Simulation summary

* ordered Sn<sub>0.5</sub>Ge<sub>0.5</sub> (I-4m2): GFN1-xTB (tight binding) ΔH<sub>mix</sub> from the Fd-3m end members Ge and Sn -189.3 meV atom⁻¹
* cesium indium arsenide (Cs<sub>6</sub>InAs<sub>3</sub>) (P2<sub>1</sub>/m): PET-OMat-S (machine-learned potential) mean atomic volume 42.8 A^3/atom; vs experiment: volume = 39.83 Å³/atom (diffraction)
* HfZrCN (R3m), neutral Zr-on-Hf antisite, 28-atom cell: PBE average outward displacement of the defect's nearest neighbors 0.021 Å, largest atomic shift in the host crystal 0.027 Å
* marcasite-type ruthenium diarsenide (Pnnm): r2SCAN (remark: doubtful) theoretical width of the largest electronic gap close to E<sub>F</sub> 0.664 eV, theoretical energy of the lowest unoccupied state relative to the highest occupied state 0.664 eV; vs experiment: band gap = 0.69 eV (powder, temperature-dependent resistivity)
* B<sub>5</sub>N<sub>3</sub>As<sub>2</sub> (R3m), neutral nitrogen monovacancy (V<sub>N</sub>) (site 3 of 3), vs. pure elements, 40 atoms/cell: rSCAN (remark: doubtful: it includes the strain energy of another functional's geometry) energy of formation 1.06 eV
* (001)-oriented rock-salt hafnium mononitride surface, 13.6 Å thin film: rev-vdW-DF2 WF 2.71 eV; vs experiment: HfN (Fm-3m): work function = 3.7 eV
* ordered Si<sub>0.5</sub>Ge<sub>2.5</sub>N<sub>4</sub> (Pm): LDA theoretical width of the largest electronic gap close to E<sub>F</sub> 2.570 eV, theoretical energy of the lowest unoccupied state relative to the highest occupied state 2.570 eV
* ordered PtSe<sub>0.25</sub>S<sub>1.75</sub>, bromine-for-sulfur substitution (Br<sub>S</sub>) (site 1 of 3) in a sheet, 1 out of 21: HSE06 theoretical width of the largest electronic gap close to E<sub>F</sub> 1.721 eV, theoretical energy of the lowest unoccupied state relative to the highest occupied state 0.182 eV, largest local spin magnetic moment μ<sub>spin</sub> 0.146 μB